{"compound": "Na4TaNb3O12", "space_group": "Im-3m", "method": "SevenNet-0 (machine-learned potential)", "incompressibility [GPa]": 183}
{"compound": "half-Heusler MnCoSb", "space_group": "F-43m, no. 216", "system": "substitutional copper on the cobalt site (Cu_Co), 1 in 8", "method": "PBE", "electronic DOS in a window of about ±0.4 eV centered on the Fermi energy [states/eV per atom]": 0.559, "total magnetic moment per cell [Bohr magnetons]": 26.03, "largest single-site spin moment (m_max) [Bohr magnetons]": 3.404}
{"compound": "NiAs-type NiSe", "system": "(10-10) face, 9.5 Å film", "method": "BLYP", "calculated band gap [eV]": 0.00}
{"compound": "PdNi", "space_group": "R-3m, no. 166", "system": "(10-10) face, 3.8 Å film", "method": "PBEsol", "net spin moment [Bohr magnetons per atom]": 0.58}
{"compound": "GeO2", "space_group": "I4_1/amd, no. 141", "system": "(001) face, 13.7 Å film", "observed": "GeO2 (rutile, P42/mnm): work function = 5.5 eV", "method": "PBE+D3(BJ)", "WF [eV]": 6.62}
{"compound": "rhombohedral BiI3", "space_group": "R-3", "system": "sheet, 1 layer", "observed": "bulk BiI3 (R-3): smallest direct gap = 1.96 eV (single crystal, spectroscopic ellipsometry)", "method": "r²SCAN+rVV10", "calculated Eg (direct) [eV]": 3.027}
{"compound": "Al6PAs4Sb", "space_group": "P3m1, no. 156", "system": "substitutional sulfur on the arsenic site (S_As) (site 3 of 4), 1 in 16", "method": "PBE", "remark": "doubtful", "substitution energy [eV]": 0.22}
{"compound": "MnAu2", "space_group": "I4/mmm", "observed": "ordered moment = 3.04 μB (tetragonal, for Mn, 290 K)", "method": "vdW-DF-cx", "electronic DOS in a window of about ±0.4 eV centered on the Fermi energy [states/eV per atom]": 0.358, "spin polarization near the Fermi level [%]": -7.89, "largest single-site spin moment (m_max) [Bohr magnetons]": 3.982}
{"compound": "ordered GaAs0.8Sb0.2", "space_group": "Imm2, no. 44", "system": "(100) face, 8.2 Å film", "method": "PET-OMAD-S (machine-learned potential)", "E_surf [J/m2]": 0.59}
{"compound": "ordered Ta0.5Nb0.5N", "space_group": "P-6m2, no. 187", "system": "neutral vacancy on the nitrogen sublattice (V_N), 36-atom cell", "method": "LDA", "electronic DOS in a window of about ±0.4 eV centered on the Fermi energy [states/eV per atom]": 0.201}
{"compound": "Pt4Se5Te3", "space_group": "P3m1", "system": "neutral Te-on-Pt antisite (site 1 of 4), 36-atom cell, from the pure elements", "method": "revTPSS", "remark": "doubtful: it includes the strain energy of another functional's geometry", "energy of formation [eV]": 1.68}
{"compound": "ordered W0.5Mo0.5N", "space_group": "P6_3/mmc, no. 194", "method": "PET-OMat-S (machine-learned potential)", "mean atomic volume [Å3/atom]": 10.2}
{"compound": "Ni6CuAg2In3", "space_group": "P-6m2, no. 187", "method": "LDA", "remark": "doubtful: it includes the strain energy of another functional's geometry", "heat of formation [eV atom⁻¹]": 0.08}
{"compound": "Ge", "system": "(001) face, 15.6 Å film, hydrogen-capped", "method": "PBE+D3(BJ)", "remark": "doubtful: it includes the strain energy of another functional's geometry", "γ (relative to bulk and molecular H2) [J/m2]": 0.789}
{"compound": "InGaNAs", "space_group": "P3m1, no. 156", "system": "(11-20) face, 7.4 Å film", "method": "PET-OMat-S (machine-learned potential)", "E_surf [J/m2]": -0.10}
{"compound": "LiNbO3-type LiTaO3", "system": "substitutional manganese on the lithium site (Mn_Li), 1 in 8", "method": "PBE", "a-axis length [Å]": 5.230, "unit cell dimension c [Å]": 13.95, "doped-site bond distance d_avg, averaged over the 6 nearest neighbours [Å]": 2.225, "relative variation of the volume per atom [%]": 1.594}